Computed values

| compound | space group | case | functional | result | experiment |
|---|---|---|---|---|---|
| CuAgLaSr | No. 216 | - | PET-OMat-S (machine-learned potential) | vL (polycrystal) 3.327 km s⁻¹; transverse sound velocity vt of the polycrystalline aggregate 1.776 km s⁻¹; Debye temperature ΘD from the average sound velocity 196.8 K | - |
| Hg3BeTeS3 | No. 160 | - | HSE06 | theoretical energy band gap 1.21 eV | - |
| Mg3TeS2 | No. 36 | - | r²SCAN | mean atomic volume 25.8 Å^3/atom | - |
| δ′-NbN | P63/mmc | - | r²SCAN | bulk modulus B0 334 GPa | NbN (hexagonal epsilon-NbN, P63/mmc): bulk modulus = 373.3 GPa (ceramic, 300 K, ultrasonic interferometry) |
| CuPdScGe2 | No. 119 | - | GGA-PBEsol | mean atomic volume 16.1 Å^3/atom | - |
| AlWTaTi | No. 216 | - | GGA-PBEsol | average Fermi velocity 1.995 10⁵ m/s; shear modulus (VRH average) 61.59 GPa; VRH-averaged elastic modulus E 166.9 GPa; single-crystal elastic constant C11 234.3 GPa; single-crystal elastic constant C12 169.9 GPa; single-crystal elastic constant C44 94.95 GPa | - |
| gamma-Ge3N4 | No. 227 | [001] axis strained uniaxially by -1% | PET-OMAD-S (machine-learned potential) | mean atomic volume 9.9 Å^3/atom | - |
| Sr2ZnCd3Ga2Si2 | C2 | - | PET-OMat-S (machine-learned potential) | bulk modulus B0 49 GPa | - |
| ScBa2SbO6 | No. 225 | in the unit cell of Ba2GaSbO6 | r²SCAN | theoretical minimum direct band gap 4.814 eV | unstrained ScBa2SbO6 (Fm-3m): band gap = 4.2 eV (powder, diffuse reflectance) |
| Be2Zn2TeS3 | Cm | - | r²SCAN | average nearest-neighbor distance around S (CN = 4) 2.256 angstrom; average nearest-neighbor distance around Te (CN = 4) 2.478 angstrom | - |
| FeRh3Al2 | P4/mmm | +1.5% uniaxial strain along [100] | GGA-PBEsol | wavenumber of the lowest-lying optical phonon at the Brillouin zone centre (negative if imaginary) 117.1 cm^-1 | - |
| CuNb2Hf2 | No. 139 | - | r²SCAN | density 11.03 g/cm^3; mean NN distance 2.826 angstrom; cell length a 3.320 angstrom; unit-cell parameter c 16.56 angstrom; Cu-site bond length averaged over the 8 nearest neighbours 2.845 angstrom | - |